Simulation summary

According to r2SCAN+U+rVV10, without spin-orbit coupling, over all directions, orthorhombic TlCrO$_{3}$ in Pnma has an electron band mass of 0.38 mₑ.
At the HSE06 with spin-orbit coupling where it matters level, monoclinic Bi$_{4}$V$_{2}$O$_{11}$ in P2$_{1}$/c shows an electron band mass of 1.16 mₑ.
At the r2SCAN+rVV10, without spin-orbit coupling, over all directions level, tetragonal strontium disulfide (SrS$_{2}$) in I4/mcm shows an electron band mass of 0.57 mₑ.
At the r2SCAN+rVV10 level, triclinic Nb$_{2}$MoO$_{8}$ in P1 shows an electron band mass of 1.37 mₑ.
According to HSE06 with spin-orbit coupling where it matters, over all directions, orthorhombic ordered Mg$_{0.5}$Zn$_{0.5}$O in Pna2$_{1}$ has an electron band mass of 0.33 mₑ.
According to r2SCAN+rVV10, without spin-orbit coupling, over all directions, tetragonal IrTaO$_{4}$ in I4$_{1}$md has an electron band mass of 2.22 mₑ.
At the r2SCAN, without spin-orbit coupling, over all directions level, monoclinic Cu$_{2}$MgSiSeS$_{3}$ in Cm shows an electron band mass of 0.28 mₑ.
At the r2SCAN level, orthorhombic Mg$_{2}$InPN$_{4}$ in Pmn2$_{1}$ shows an electron band mass of 0.31 mₑ.
According to r2SCAN+rVV10, rhombohedral La$_{3}$ScO$_{6}$ in R$\bar{3}$ has an electron band mass of 0.78 mₑ.
According to r2SCAN+rVV10, K2PbBe2F8 in R-3m has an electron band mass of 1.39 mₑ.
At the r2SCAN, without spin-orbit coupling, over all directions level, tetragonal Mg$_{2}$HgZnS$_{4}$ in I$\bar{4}$2m shows an electron band mass of 0.24 mₑ.
According to r2SCAN+rVV10, without spin-orbit coupling, over all directions, triclinic Sr$_{3}$Ga$_{3}$N$_{5}$ in P$\bar{1}$ has an electron band mass of 0.24 mₑ.
At the HSE06 with spin-orbit coupling where it matters, over all directions level, Ruddlesden–Popper Sr$_{3}$Ti$_{2}$O$_{7}$ in I4/mmm (carriers: electrons) shows an electron band mass of 0.63 mₑ.
According to r2SCAN, without spin-orbit coupling, over all directions, trigonal SrMg$_{2}$N$_{2}$ in P$\bar{3}$m1 has an electron band mass of 0.39 mₑ.
According to HSE06 with spin-orbit coupling where it matters, over all directions, orthorhombic BiGaO$_{3}$ in Pcca has an electron band mass of 0.40 mₑ.
According to r2SCAN, without spin-orbit coupling, over all directions, monoclinic Bi$_{15}$ScO$_{24}$ in Pm has an electron band mass of 0.37 mₑ.
According to r2SCAN+rVV10, without spin-orbit coupling, over all directions, tetragonal Ag$_{2}$AlBS$_{4}$ in I$\bar{4}$ has an electron band mass of 0.30 mₑ.
At the r2SCAN, without spin-orbit coupling, over all directions level, monoclinic TlIn$_{3}$S$_{5}$ in C2/m shows an electron band mass of 0.74 mₑ.
At the r2SCAN, without spin-orbit coupling, over all directions level, orthorhombic Ba$_{2}$Sc$_{2}$O$_{5}$ in Pbam shows an electron band mass of 1.13 mₑ.
According to r2SCAN+rVV10, orthorhombic beryllium silicon nitride in Pna2$_{1}$ has an electron band mass of 0.48 mₑ.
At the HSE06 with spin-orbit coupling where it matters, over all directions level, orthorhombic bismuth metasilicate in Cmc2$_{1}$ shows an electron band mass of 0.64 mₑ.
At the r2SCAN+rVV10, without spin-orbit coupling, over all directions level, monoclinic Tl$_{2}$TeS$_{4}$ in C2/m shows an electron band mass of 0.36 mₑ.
According to HSE06 with spin-orbit coupling where it matters, over all directions, orthorhombic strontium hafnium oxide in Pnma has an electron band mass of 0.69 mₑ.
At the HSE06 with spin-orbit coupling where it matters, over all directions level, pyrochlore cadmium niobate shows an electron band mass of 0.38 mₑ.
Experiment gives ZnS (F-43m) an electron mass of 0.3 m_e (zincblende, 298 K). At the r2SCAN+rVV10, without spin-orbit coupling, over all directions level, zinc-blende ZnS in F-43m shows an electron band mass of 0.20 mₑ.
At the r2SCAN, without spin-orbit coupling, over all directions level, dolomite-type BaSn(BO$_{3}$)$_{2}$ shows an electron band mass of 0.69 mₑ.
At the HSE06 with spin-orbit coupling where it matters, over all directions level, orthorhombic GaAlO$_{3}$ in Pna2$_{1}$ shows an electron band mass of 0.34 mₑ.
According to r2SCAN+rVV10, orthorhombic CuMnGaS$_{3}$ in C222$_{1}$ has an electron band mass of 0.67 mₑ.
According to r2SCAN+rVV10, without spin-orbit coupling, over all directions, tetragonal InAsS$_{4}$ in I$\bar{4}$ has an electron band mass of 0.87 mₑ.
Experiment gives ZnInGaO4 (R-3m) an electron mass of 0.2 m_e (Seebeck coefficient against carrier density). According to r2SCAN, without spin-orbit coupling, over all directions, rhombohedral IGZO (ZnInGaO$_{4}$) in R3m has an electron band mass of 0.23 mₑ.
According to HSE06 with spin-orbit coupling where it matters, over all directions, Ga3AlN4 in Pm has an electron band mass of 0.24 mₑ.
According to r2SCAN+rVV10, cubic dicalcium germanate (Ca$_{2}$GeO$_{4}$) in Fd$\bar{3}$m has an electron band mass of 0.44 mₑ.